First-principles data

| formula | space group | case | functional | remark | result | expt. |
|---|---|---|---|---|---|---|
| Sn3Si3N8 | C2 | - | GLLB-SC | - | theoretical smallest direct gap 2.979 eV | - |
| NaLiWO₄ | I4̄, #82 | - | PBE0 | - | theoretical smallest direct gap 7.542 eV | - |
| C₁₂H₁₆CdN₂O₈ | C2/m, #12 | - | PBEsol+D3 | - | theoretical smallest direct gap 3.349 eV | - |
| Ba₄Zr₃TiO₁₂ | P4/mmm, #123 | at 4 GPa | HSE03 | - | theoretical smallest direct gap 3.169 eV | - |
| enargite Cu₃AsS₄ | - | - | HSE06 | - | theoretical smallest direct gap 0.844 eV | smallest direct gap = 1.44 eV (optical and photocurrent spectra) |
| NaLi₂Rh₃Te₆ | R3̄, #148 | - | SCAN0 | - | theoretical smallest direct gap 1.651 eV | - |
| cubic double perovskite Ba₂UZnO₆ | - | +3% biaxial strain in the (001) plane | HSE06 | - | theoretical smallest direct gap 3.558 eV | - |
| AlGa₄PAs₄ | R3m, #160 | - | LAK | - | theoretical smallest direct gap 1.735 eV | - |
| Mo₄Te₅S₃ | Cm, #8 | +1.5% shear strain between [001] and [010] | DD-r2SCANH | - | theoretical smallest direct gap 1.322 eV | - |
| BaHfSb₂O₈ | C2/m, #12 | +1.5% biaxial strain in the (001) plane | HSE06 | - | theoretical smallest direct gap 4.293 eV; energy relative to the unstrained structure 2.075 meV per atom; mean in-plane stress (negative in compression) 1.503 GPa | - |
| CuBiS₂ | I4̄2d, #122 | - | HSE03 | - | theoretical smallest direct gap 1.331 eV | CuBiS2 (Pnma): band gap = 1.65 eV (approximate value) |
| RbZn₄P₃ | R3̄m, #166 | - | HSE12 | - | theoretical smallest direct gap 1.595 eV | - |
| SO₂Cl₂ | Fdd2, #43 | at 2 GPa | ωB97X | - | theoretical smallest direct gap 11.19 eV | - |
| Ba₂Si₃O₈ | P2₁, #4 | -1.5% biaxial strain in the (001) plane | GW (G₀W₀@PBEsol) | - | theoretical smallest direct gap 6.772 eV | - |
| GeCl2F2 | Fdd2 | - | HSE06+D3(BJ) | - | theoretical smallest direct gap 6.270 eV | - |
| C₂H₆Hg | P2₁/c, #14 | at 1 GPa | HSE06+D3 | - | theoretical smallest direct gap 5.182 eV | - |
| tetragonal SrWO₄ | - | +1.5% uniaxial strain along [110] | DD-RSH-CAM | - | theoretical smallest direct gap 7.759 eV | - |
| W₂Mo₂S₂Te₅Se | Cm, #8 | -1.5% biaxial strain in the (001) plane | LDA | - | theoretical smallest direct gap 1.111 eV | - |
| TiSnPt₂S₈ | C2/m, #12 | +0.8% uniaxial strain along [001] | SCAN | - | theoretical smallest direct gap 0.926 eV | - |
| AlGaV₂O₈ | P1̄, #2 | - | HSE06 | - | theoretical smallest direct gap 3.317 eV | - |
| Cs2ZnSi | Cmcm | -3% biaxial strain in the (001) plane | PBEsol | - | theoretical smallest direct gap 0.593 eV | - |
| Ti₃Ni₃GeSi₂ | Imm2, #44 | - | WC | - | theoretical smallest direct gap 0.859 eV | - |
| Pb₂H₄O₂SSe | Pc, #7 | - | r²SCAN | - | theoretical smallest direct gap 1.804 eV | - |
| Na₂PtS₂ | Immm, #71 | - | PBEsol | - | theoretical smallest direct gap 1.471 eV | - |
| LuAgOSe | P4/nmm, #129 | - | DSH | - | theoretical smallest direct gap 2.175 eV | - |
| AlH₂Br | C2/m, #12 | - | rev-vdW-DF2 | doubtful: it relaxed to a cell whose proportions differ from the given one's by over 8% | theoretical smallest direct gap 4.172 eV | - |
| KTaO₃ | Pm3̄m, #221 | - | mBJ | - | theoretical smallest direct gap 4.251 eV | smallest direct gap = 4.15 eV (295 K, spectroscopic ellipsometry) |
| NaAl₂TaO₆ | R3̄, #148 | - | HSE06 | - | theoretical smallest direct gap 6.251 eV; harmonic mean of the directional hole effective masses 2.326 mₑ | - |
| chalcostibite CuSbS₂ | Pnma, #62 | - | GW (G₀W₀@PBE) | - | theoretical smallest direct gap 1.278 eV; median optical transition energy E_med 3.580 eV | smallest direct gap = 1.6 eV (300 K, optical absorption) |
| Cd₂ZnSSe₂ | Cmc2₁, #36 | +2.4% uniaxial strain along [100] | vdW-DF-cx | - | theoretical smallest direct gap 1.019 eV | - |
| Ga₃B₃As₄Sb₂ | P3m1, #156 | on the lattice of Al3B3As4Sb2 | HSE06 | doubtful | theoretical smallest direct gap 0.584 eV | - |
| C₁₆H₁₂N₂O₈PtS₄ | P1̄, #2 | at 6 GPa | r2SCAN+rVV10 | - | theoretical smallest direct gap 1.295 eV | - |